Calculated properties

CsF2 in I4/mmm (+1.8% shear strain between [110] and [001]) was studied in PBEsol (remark: doubtful: the differences between the cells may be largely numerical noise or rounding; without LO-TO splitting), where its highest Γ-point phonon frequency equals 302 cm⁻¹.
Within r2SCAN+D3(BJ)-ATM, YInO3 in Pnma (at 6 GPa) is found to have a lowest optical-branch frequency at the BZ center (negative for an imaginary mode) of 27.09 cm⁻¹, a mean clamped-ion dielectric constant of 4.190 and an isotropically averaged refractive index n(λ → ∞) of 2.047.
AlNb$_2$W$_3$ in P4/mmm was studied in PBEsol, where its single-crystal elastic constant C33 equals 417.9 GPa, its single-crystal elastic constant C44 equals 76.94 GPa, its ν$_{VRH}$ equals 0.331, its v$_L$ (polycrystal) equals 5.163 km s⁻¹, its isotropic aggregate V$_S$ equals 2.595 km s⁻¹ and its θ$_D$ from elastic constants equals 343.1 K.
Within PBEsol, Al$_2$H$_5$F in C2 is found to have an isotropic aggregate V$_S$ of 4.813 km s⁻¹ and a θ$_D$ from elastic constants of 756.8 K.
Within r2SCAN, VRu2Si in Fm-3m (at 5 GPa) (remark: not the ground state) is found to have a unit-cell edge length a of 5.865 Å, a theoretical density of 9.257 g/cc, an average nearest-neighbour interatomic distance of 2.540 Å, a shortest bond length from V to its first coordination sphere of 2.540 Å, a first-shell V bond distance (max.) of 2.540 Å and a volume change of -1.718 %.
Within PBEsol, BaMgIn$_2$Ge in Imm2 is found to have a DOS near E$_F$ (about ±0.2 eV) of 0.444 states/eV per atom, a polycrystalline shear modulus in the Voigt-Reuss-Hill approximation of 18.72 GPa, an isotropic Young's modulus in the Voigt–Reuss–Hill (VRH) scheme of 49.02 GPa, an orientationally averaged unscreened plasma frequency of 2.905 eV, a mean ρ$_0$ × λ over crystal directions of 29.41 10⁻¹⁶ Ω m² and a ν$_{VRH}$ of 0.309.
Within r2SCAN, Zr$_2$CO in R-3m (6 GPa) is found to have an e-ph resistivity at 300 K (I ∥ ab) of 12.04 micro-ohm cm, a ρ$_c$ (phonon-limited, 300 K) of 37.61 micro-ohm cm, an EPC constant λ of 0.466 and an electron MFP at 300 K of 7.909 nm.
HfAuIn in F-43m was studied in MS0, where its effective mass of electrons equals 0.37 m_e.
RuPt in P4/mmm was studied in GAM, where its lowest optical-branch frequency at the BZ center (negative for an imaginary mode) equals 170.1 cm⁻¹.
SrLaZn$_2$Sb$_2$ in P-3m1 (in the unit cell of SrLaCu$_2$Sb$_2$) was studied in revTPSS, where its DOS near E$_F$ (about ±0.2 eV) equals 0.580 states/eV per atom.
YScAlN3 in P3m1 (+1.6% uniaxial strain along [1-100]) was studied in PBEsol, where its atomic volume equals 11.3 Å³/atom.
Within PET-OMat-S (machine-learned potential), YSc$_2$GaN$_4$ in Cmmm is found to have a lowest optical-branch frequency at the BZ center (negative for an imaginary mode) of 32.54 cm⁻¹.
Within WC, Fe$_2$IrZn in P4/mmm is found to have a DOS near E$_F$ (about ±0.2 eV) of 0.661 states/eV per atom, a ⟨v$_F$⟩ of 3.916 10⁵ m/s, a spin polarization near E$_F$ of -20.41 % and a largest local magnetic moment (spin contribution) of 2.728 μB.
Within LDA, LiHfRhSi in F-43m is found to have an atomic volume of 13.9 Å³/atom.
Sr$_2$Nb$_2$O$_7$ in C2/m was studied in r2SCAN, where its ΔH$_f$ equals -3.18 eV per atom.
Te2Se in P63mc (+3% uniaxial strain along [1-100], other dimensions held) was studied in HSE06+D3, where its calculated band-gap energy equals 0.65 eV.
SnO$_2$ in I-4 was studied in r2SCAN, where its lowest optical-branch frequency at the BZ center (negative for an imaginary mode) equals 32.25 cm⁻¹.
Within PBEsol, MgTiCu$_4$In$_2$ in P4/mmm is found to have a ΔH$_f$ of -0.12 eV per atom.
Within r2SCAN, ordered LaZnAs$_{0.5}$P$_{0.5}$ in C2/m is found to have a DOS near E$_F$ (about ±0.4 eV) of 0.366 states/eV per atom, a maximum phonon frequency at Γ (simulation cell) of 321.5 cm⁻¹ and a mixing enthalpy with respect to P63/mmc LaZnAs and P63/mmc LaZnP of 3.252 meV per atom.
Measurements on unstrained SiS2 (I-42d) find a volume of 21.34 Å³/atom (diffraction). Within PET-OMAD-S+D3(BJ) (machine-learned potential), tetragonal SiS$_2$ ((110) in-plane biaxial strain of -0.8%) is found to have an atomic volume of 20.0 Å³/atom.
Experimentally, LaMn2Ge2 (ThCr2Si2-type tetragonal, I4/mmm) has an ordered moment of 3.13 μB (for Mn, 28 K, powder neutron diffraction). LaMn2Ge2 in Fmmm was studied in MS-PBEl, where its DOS near E$_F$ (about ±0.4 eV) equals 0.589 states/eV per atom, its spin polarization near E$_F$ equals -48.06 % and its largest local magnetic moment (spin contribution) equals 3.839 μB.
Within PBEsol, TaP4 in C2/c is found to have an atomic volume of 16.9 Å³/atom.
Within HISS+SOC, Al2InGaAsSb3 in Amm2 (on the lattice of Al2InGaPSb3) is found to have a calculated direct band gap of 0.186 eV.
CsLiZrF$_6$ in P312 was studied in HSE06, where its calculated band-gap energy equals 9.19 eV.
Within optB88-vdW, Li2Nb2Se3S in P3m1 (-1.5% uniaxial strain along [11-20]) is found to have a calculated band-gap energy of 0.64 eV.
Within MACE-MPA-0 (machine-learned potential), Ti$_4$AlC$_2$As in P-6m2 is found to have an atomic volume of 13.5 Å³/atom.
Within rVV10, NbSnS2Se2 in P-6m2 is found to have a ΔH$_f$ of -0.53 eV per atom.
Within HSE06, Ca$_4$PbTe$_5$ in I4/mmm (1 GPa) is found to have a calculated band-gap energy of 1.69 eV.
Within r2SCAN, Ba2LaRuO6 in P-1 (at p = 4 GPa) (remark: not the ground state) is found to have a net magnetization of 0.30 μ_B/atom.
Within GW (G0W0 from HSE06), ordered Hg$_{0.25}$Zn$_{0.75}$Se$_{0.25}$Te$_{0.75}$ in R3m is found to have a calculated band-gap energy of 0.96 eV.
NiAg$_7$ in Fm-3m was studied in r2SCAN, where its electron-phonon resistivity at 300 K equals 3.1 micro-ohm cm.
CsYS$_2$O$_8$ in P-3m1 was studied in r2SCAN+D3(BJ)-ATM (remark: doubtful), where its hole conductivity effective mass (directional harmonic mean) equals 3.996 m_e.